DFT results

Crystal; Symmetry; Case; Functional; Remark; Result; lab value
Sr2NiCu; Amm2, orthorhombic; -; MACE-MPA-0 (machine-learned potential); -; lowest zone-center optical phonon frequency (negative if imaginary) 84.24 cm^-1; -
Zr2BiSb; R3m; -0.75% uniaxial strain along [0001]; AM05; -; calculated electronic band gap 0.00 eV; -
AgCuPbSiTe4; I-4, tetragonal; -; DFT-r2SCAN; without LO-TO splitting; highest optical phonon frequency at Γ 333 cm^-1; -
Mg2CoPtCu4; I4/mmm; -; DFT-HSE06; not the ground state; formation energy -0.26 eV atom⁻¹; -
Au2CdSiSe2Te2; Fmm2, orthorhombic; -; DFT-HSE06; -; cell volume per atom 28.0 Å^3/atom; -
In4GaP2Sb3; R3m, rhombohedral; -1% isotropic strain within the (0001) plane; SevenNet-l3i5+D3(BJ) (machine-learned potential); without LO-TO splitting; highest optical phonon frequency at Γ 361 cm^-1; -
Bi3SbO2S4; Cm, monoclinic; -; DFT-HSE06; -; calculated electronic band gap 1.98 eV; -
Ga2CS; I-42d, tetragonal; -1.2% isotropic strain within the (100) plane; DFT-HSE06; -; calculated electronic band gap 2.43 eV; -
FeCr2S4; C2/m, monoclinic; -2.4% isotropic strain within the (001) plane; DFT-HSE06; -; cell volume per atom 12.9 Å^3/atom; unstrained FeCr2S4 (Fd-3m): volume 17.83 Å³/atom (diffraction)
ordered CdSe0.5Te0.5; P3m1, trigonal; -; DFT-PBEsol; without LO-TO splitting; highest optical phonon frequency at Γ 190 cm^-1; -
Ba2NiCu; R3m, rhombohedral; using the Ba2PtCu cell parameters; DFT-PBEsol; -; "electronic density of states near the Fermi level (within about 0.2 eV) 0.950 states/eV per atom; mean Fermi speed 2.911 10⁵ m/s; ħω_p (directional average) 3.117 eV; ω_p (basal plane) 3.188 eV; Drude plasma energy ħω_p along the c axis 2.971 eV; directionally averaged resistivity–mean free path product 18.33 10⁻¹⁶ Ω m²"; -
NaRhSe2; R-3m, rhombohedral; -; DFT-r2SCAN; -; formation energy -0.83 eV atom⁻¹; -
Ta2Si; I4/mcm, tetragonal; under biaxial strain of +2.4% in the (110) plane, other dimensions fixed; DFT-HSE06; -; calculated electronic band gap 0.00 eV; unstrained Ta2Si (I4/mcm): band gap 0 eV (metallic, no gap)
YHfCu2; P4/mmm, tetragonal; -; r2SCAN+SOC; -; cell volume per atom 18.7 Å^3/atom; -
LuTaN2O; Pmc2_1, orthorhombic; -; r2SCAN+rVV10; -; formation energy -2.20 eV atom⁻¹; -
WPd2; Immm, orthorhombic; +1% isotropic strain within the (001) plane; PET-MAD-S 1.6 (machine-learned potential); -; "total energy per atom referenced to zero strain 4.328 meV per atom; half-trace of the in-plane stress tensor (compression negative) 4.536 GPa"; -